Calculated properties

HfTiO4 (Pmn2_1) / DFT (PBEsol) / volume: 18.5 Å³/atom
ReSSe (R3m) / PBE+D3(BJ) / volume: 17.8 Å³/atom
Cd4TeSe3 (P-43m) / BLYP+D3(BJ)+SOC / volume: 30.0 Å³/atom
InTaS2Se2 (P21/c) / r2SCAN meta-GGA / volume: 21.7 Å³/atom
AlGaZnO4 (Cm) / DFT (PBEsol) / volume: 10.3 Å³/atom
Mg6SSe2Te3 (Cm) / PET-OMAD-S (machine-learned potential) / volume: 28.8 Å³/atom
ilmenite MgTiO3 / DFT (PBE) / volume: 10.5 Å³/atom; vs experimental value: volume 10.25 Å³/atom (diffraction)
In4Te2SeS (Cm) / PET-MAD-S 1.6+D3(BJ) (machine-learned potential) / volume: 31.2 Å³/atom